Computed values

Calculations on FNiO$_3$Pb$_2$ (P4/nmm) with HSE06 hybrid DFT yield a DOS within ~0.4 eV of E$_F$ of 0.172 states/eV per atom, a DOS spin polarization near E$_F$ of 43.49 % and a largest local magnetic moment (spin contribution) of 1.203 Bohr magnetons. With r2SCAN meta-GGA, we obtain for alpha-chromium (-0.5% biaxial strain in the (001) plane) a DOS within ~0.2 eV of E$_F$ of 0.617 states/eV per atom, a mean carrier speed at the Fermi energy of 5.685 10⁵ m/s, an elastic strain energy of 1.022 meV/atom and a mean in-plane stress σ$_∥$ (positive = tensile) of -3.049 GPa. Calculations on C23H12F3NO6S4 (P-1) with MS-B86bl (remark: doubtful: it includes the strain energy of another functional's geometry) yield an E$_{form}$ of -0.3 eV per atom. Calculations on CuAl2O4 (Fd-3m) (-0.5% uniaxial strain along [111]) with MACE-MPA-0 (machine-learned potential) yield an atomic volume of 10 A^3/atom. In the lab, unstrained CuAl2O4 (Fd-3m) shows a volume of 9.40 Å³/atom (diffraction). Calculations on MnNi$_2$Ta (I4/mmm) (on the lattice of TaMnPt2) with BEEF-vdW yield a calculated VBM–CBM gap of 0.0 eV. With r2SCAN meta-GGA, we obtain for LiInPb2O6 (P-31m) a density of 8.043 g/cc, an average nearest-neighbour interatomic distance of 2.112 Å, a unit-cell parameter a of 5.462 Å, a length of lattice vector c of 5.052 Å and an average distance from the In site to its 6 nearest neighbors of 2.208 Å. Calculations on Fe3CoPd2Ni6 (P4mm) (+1% biaxial strain in the (110) plane) with EAM (force field) yield an elastic strain energy of 1.668 meV/atom and a mean in-plane stress σ$_∥$ (positive = tensile) of 2.239 GPa. Calculations on BaGa$_6$Ir (P4/mmm) with GGA-PBEsol yield a calculated VBM–CBM gap of 0.0 eV. Calculations on Cs$_3$FO$_4$S (P-43m) with MGGAC (remark: doubtful) yield a m$_h$* (harmonic average over directions) of 3.459 m₀. With HSE06 hybrid DFT, we obtain for GeSiTi (Amm2) (-1.5% biaxial strain in the (010) plane) a calculated VBM–CBM gap of 0.0 eV. With LDA+U, we obtain for NiBiF5 (C2/c) (spins up-down-up-down) a largest local magnetic moment (spin contribution) of 1.701 Bohr magnetons and a magnetic energy difference E − E(FM start) of -15.93 meV per Ni atom. With r2SCAN+rVV10, we obtain for MoSnTe$_4$ (Cmc2$_1$) (on the lattice of ZrSnTe4) a DOS within ~0.4 eV of E$_F$ of 0.393 states/eV per atom, a DOS spin polarization near E$_F$ of 3.51 % and a largest local magnetic moment (spin contribution) of 1.208 Bohr magnetons. With GGA-PBEsol, we obtain for Cs$_2$CuH$_4$ (I4/mmm) a DOS within ~0.2 eV of E$_F$ of 0.456 states/eV per atom, a DOS spin polarization near E$_F$ of 3.60 % and a largest local magnetic moment (spin contribution) of 0.129 Bohr magnetons. Calculations on NaBiTi$_2$O$_6$ (sodium bismuth titanate) (P4mm) with MACE-MPA-0 (machine-learned potential) (remark: doubtful: it relaxed to a cell whose proportions differ from the given one's by over 8%) yield an atomic volume of 14 A^3/atom. With PET-OMat-S (machine-learned potential), we obtain for CoFe$_2$Ni$_2$Pt$_3$ (R3m) a G$_{Hill}$ of 81.92 GPa, a modulus of elasticity (Hill average) of 216.5 GPa, an elastic stiffness coefficient c$_{11}$ of 352.0 GPa, an elastic stiffness coefficient c$_{12}$ of 149.5 GPa, an elastic stiffness coefficient c$_{13}$ of 121.4 GPa and an elastic stiffness coefficient c$_{33}$ of 333.7 GPa. With GGA-PBEsol, we obtain for Co$_8$Pt (I4/mmm) (-0.5% uniaxial strain along [110]) a calculated VBM–CBM gap of 0.0 eV. With HSE06 hybrid DFT, we obtain for Ga$_3$IrScSn$_2$Y$_2$ (Amm2) an E$_{form}$ of -0.8 eV per atom. Calculations on LaTaO4 (Pbca) (-2.4% biaxial strain in the (001) plane) with HSE06 hybrid DFT yield a unit-cell parameter a of 7.348 Å, a b-axis length of 7.708 Å, a length of lattice vector c of 11.45 Å, a density of 7.861 g/cc, an average nearest-neighbour interatomic distance of 2.025 Å and a minimum distance from Ta to its nearest neighbors of 1.918 Å. As measured, LaTaO4 (Pbca) has a = 7.464, b = 7.829, c = 11.218 Å (diffraction, on the paper's own axes). With mBJ, we obtain for GaNaTe2 (No. 66) an electron effective mass of 0.51 m₀. With DFT-LDA, we obtain for Au$_2$Ca$_3$Sb$_4$Zn$_2$ (P-3m1) a DOS within ~0.4 eV of E$_F$ of 0.146 states/eV per atom. Calculations on Ir$_8$Ni (I4/mmm) with GGA-PBEsol yield a DOS within ~0.2 eV of E$_F$ of 1.090 states/eV per atom. With PET-OMat-S (machine-learned potential), we obtain for LuNiPb (P6$_3$mc) (at 4 GPa) an atomic volume of 20 A^3/atom. Calculations on CGe$_3$Si$_2$ (P3m1) with MACE-MPA-0 (machine-learned potential) yield an E$_{form}$ of 0.3 eV per atom. Calculations on Ba$_2$PdS (Fd-3m) with DFT-LDA (remark: doubtful: it includes the strain energy of another functional's geometry) yield an E$_{form}$ of -1.3 eV per atom. Calculations on ClHfI$_3$ (P6$_3$mc) with evGW0@r2SCAN yield a calculated smallest valence-to-conduction band gap at the same k-point of 6.014 eV. With PET-OMat-S (machine-learned potential), we obtain for Cu5O8 (F-43m) a lowest zone-centre optic mode frequency (negative when imaginary) of 127.0 cm-1. With GGA-PBEsol, we obtain for AuCd$_2$In$_2$Rh (P4/mmm) an atomic volume of 22 A^3/atom. With rev-vdW-DF2, we obtain for C$_{10}$H$_8$I$_2$N$_2$Pt (C2/c) (remark: doubtful) a m$_h$* (harmonic average over directions) of 3.018 m₀. Calculations on AgCuGa$_2$O$_4$ (P-6m2) with GW (G0W0 from PBE) yield a calculated smallest valence-to-conduction band gap at the same k-point of 1.975 eV. With GGA-PBEsol, we obtain for Sr3SiN3 (R-3) an atomic volume of 18 A^3/atom. With rev-vdW-DF2, we obtain for SnMo3S2Te6 (P3m1) an E$_{form}$ of -0.3 eV per atom. Calculations on GeRu$_8$ (I4/mmm) with r2SCAN meta-GGA (remark: doubtful: it includes the strain energy of another functional's geometry) yield an E$_{form}$ of 0.1 eV per atom.